Simulation summary

When InGa2As3 [Imm2] ((010) in-plane biaxial strain of +0.5%) is calculated with MACE-MPA-0 (machine-learned potential), the average volume per atom is 25.8 Å³ per atom.

We ran MACE-MPA-0+D3(BJ) (machine-learned potential) on AlB7P8 [Fmm2] and found that its average volume per atom is 15.6 Å³ per atom.

Measurements on SiO2 (P6222) find a volume of 13.23 Å³/atom (diffraction). We ran PBE+D3(BJ) on beta-quartz SiO2 and found that its average volume per atom is 13.8 Å³ per atom.

When Zn3S2Se [I-4m2] (-1% biaxial strain in the (001) plane) is calculated with LDA, the average volume per atom is 19.5 Å³ per atom.

Experimentally, unstrained AlCu (C2/m) has a volume of 14.03 Å³/atom (diffraction). We ran PET-MAD-S 1.6 (machine-learned potential) on AlCu [P-6m2] (uniaxially strained by +2% along [1-100]) and found that its average volume per atom is 13.4 Å³ per atom.

We ran PBEsol on ordered In0.75Ga0.25Se [I-42m] (uniaxially strained by +0.75% along [001]) and found that its average volume per atom is 25.6 Å³ per atom.

When CoAgAl2 [P4/mmm] is calculated with LDA, the average volume per atom is 13.2 Å³ per atom.

When GeSi5 [Cm] ((001) in-plane biaxial strain of +2.4%) is calculated with PET-OMAD-S (machine-learned potential), the average volume per atom is 22.7 Å³ per atom.